Computed values

[HSE06] SrZnO2 (space group Pnma), at 12 GPa: V/N = 12.2 Å^3/atom [lab value: SrZnO2 (Pnma) at ambient pressure: volume 13.90 Å³/atom (diffraction)]
[TM] titanium nickel boride TiNiB4 (space group Cmmm) (remark: doubtful: it includes the strain energy of another functional's geometry): formation enthalpy = -0.52 eV per atom